rock-salt BrNa in Fm-3m by r²SCAN → cell parameter a 5.932 Å, ρ_calc 3.274 g/cc, avg. NN distance rNN 2.966 Å, distance from sodium to the closest atom in its first coordination shell 2.966 Å, maximum first-shell bond length around sodium 2.966 Å [lab value: a = 5.97 Å (298 K), density 3.2 g/cm³ (NaCl structure)]
N4Nb2TaZr in R-3m, at a pressure of 12 GPa by GGA-PBEsol → cell parameter a 3.089 Å, lattice parameter c 30.25 Å, ρ_calc 10.24 g/cc, avg. NN distance rNN 2.168 Å, distance from nitrogen to the closest atom in its first coordination shell 2.146 Å, maximum first-shell bond length around nitrogen 2.219 Å